{"compound": "CuO3Ta", "space_group": "R-3c, No. 167", "system": "under 6 GPa", "method": "PET-OMat-S (machine-learned potential)", "atomic volume [Å³/atom]": 11}
{"compound": "Si6VW2", "space_group": "Fmmm, No. 69", "method": "LAK", "atomic volume [Å³/atom]": 13}
{"compound": "CuAu-ordered GaInSb2", "space_group": "P-4m2, No. 115", "method": "DFT (LDA)", "atomic volume [Å³/atom]": 30}
{"compound": "Al8Co3Cu3Rh2", "space_group": "Pmm2, No. 25", "method": "PET-OMat-S (machine-learned potential)", "atomic volume [Å³/atom]": 13}
{"compound": "tetragonal barium metatitanate", "experiment": "volume 12.85 Å³/atom (diffraction)", "method": "DFT (LDA)", "atomic volume [Å³/atom]": 12}
{"compound": "Zr3VC4", "space_group": "Pm-3m", "system": "+2% biaxial strain in the (110) plane", "method": "DFT-r2SCAN", "atomic volume [Å³/atom]": 13}
{"compound": "Ca3F8Pb", "space_group": "Cmmm, No. 65", "method": "DFT-PBE", "atomic volume [Å³/atom]": 15}
{"compound": "InTe", "space_group": "Fm-3m", "system": "-0.5% biaxial strain in the (001) plane", "experiment": "unstrained InTe (Fm-3m): volume 29.22 Å³/atom (diffraction)", "method": "SevenNet-0 (machine-learned potential)", "atomic volume [Å³/atom]": 31}
{"compound": "stishovite (silicon(IV) oxide)", "system": "under 6 GPa", "experiment": "SiO2 (P42/mnm) at ambient pressure: volume 7.79 Å³/atom (diffraction)", "method": "DFT-PBEsol", "atomic volume [Å³/atom]": 8}
{"compound": "GeBi2Te4", "space_group": "R-3m", "system": "+1% biaxial strain in the (0001) plane", "experiment": "unstrained GeBi2Te4 (R-3m): volume 29.61 Å³/atom (diffraction)", "method": "DFT (LDA)", "atomic volume [Å³/atom]": 31}
{"compound": "B2CoFe", "space_group": "P2_1/m, No. 11", "system": "uniaxial [010] strain of -1.5%", "method": "DFT-PBE", "atomic volume [Å³/atom]": 8}
{"compound": "As3Fe2Mn3Ru", "space_group": "Amm2, No. 38", "system": "uniaxial [100] strain of -0.8%", "method": "PET-OMat-S (machine-learned potential)", "atomic volume [Å³/atom]": 14}
{"compound": "BaSrZrSnO6", "space_group": "Pmmm", "method": "DFT (LDA)", "atomic volume [Å³/atom]": 14}
{"compound": "Cu3Au-type Pt3Ti", "experiment": "volume 14.80 Å³/atom (diffraction)", "method": "DFT-PBEsol", "atomic volume [Å³/atom]": 15}
{"compound": "N2SSn2", "space_group": "P6_3/mmc, No. 194", "method": "DFT-r2SCAN", "atomic volume [Å³/atom]": 15}
{"compound": "zinc metasilicate", "space_group": "Ibam, No. 72", "system": "uniaxial [100] strain of +0.75%", "experiment": "unstrained ZnSiO3 (C2/c): volume 11.05 Å³/atom (diffraction)", "method": "PET-OMat-S (machine-learned potential)", "atomic volume [Å³/atom]": 14}
{"compound": "MoW", "space_group": "Cmmm, No. 65", "method": "DFT-PBEsol", "atomic volume [Å³/atom]": 16}
{"compound": "CoO8Si2Sr3", "space_group": "C2/c, No. 15", "method": "PBE+U", "atomic volume [Å³/atom]": 13}
{"compound": "AlAsGa3N3", "space_group": "P3m1, No. 156", "method": "DFT-PBEsol", "atomic volume [Å³/atom]": 13}
{"compound": "Ge5Si3C4", "space_group": "Pm", "method": "DFT-PBE", "atomic volume [Å³/atom]": 15}
{"compound": "CoSb6Te2", "space_group": "P-62m, No. 189", "system": "under 4 GPa", "method": "rVV10", "atomic volume [Å³/atom]": 26}
{"compound": "Sb2WO6", "space_group": "Aea2", "experiment": "Sb2WO6 (P-1): volume 14.04 Å³/atom (295 K, diffraction)", "method": "PET-OMAD-S (machine-learned potential)", "atomic volume [Å³/atom]": 14}
{"compound": "GaS4V", "space_group": "Cmcm, No. 63", "method": "DFT-PBEsol", "atomic volume [Å³/atom]": 20}
{"compound": "Co3RuSi8", "space_group": "C2/m, No. 12", "system": "under 6 GPa", "method": "MACE-MPA-0 (machine-learned potential)", "atomic volume [Å³/atom]": 13}
{"compound": "B2InN2Sb", "space_group": "P3m1, No. 156", "system": "under 3 GPa", "method": "r2SCAN+D3(BJ)", "atomic volume [Å³/atom]": 12}
{"compound": "NiSiV", "space_group": "F-43m, No. 216", "method": "DFT-PBEsol", "atomic volume [Å³/atom]": 13}
{"compound": "FeSi-type osmium monosilicide", "space_group": "P2_13, No. 198", "experiment": "volume 13.22 Å³/atom (diffraction)", "method": "MACE-MPA-0 (machine-learned potential)", "atomic volume [Å³/atom]": 13}
{"compound": "GeO6Si2", "space_group": "C2, No. 5", "method": "rev-vdW-DF2", "atomic volume [Å³/atom]": 13}
{"compound": "CCo3Sc", "space_group": "Pm-3m, No. 221", "method": "LAK", "atomic volume [Å³/atom]": 11}
{"compound": "AuC4Rb4Rh", "space_group": "P-3m1, No. 164", "method": "optB88-vdW", "atomic volume [Å³/atom]": 26}
{"compound": "monoclinic AlGaO3", "method": "SevenNet-0 (machine-learned potential)", "atomic volume [Å³/atom]": 10}
{"compound": "RuPtGeSi", "space_group": "P21", "system": "-1.5% biaxial strain in the (010) plane", "method": "MACE-MPA-0+D3(BJ) (machine-learned potential)", "atomic volume [Å³/atom]": 14}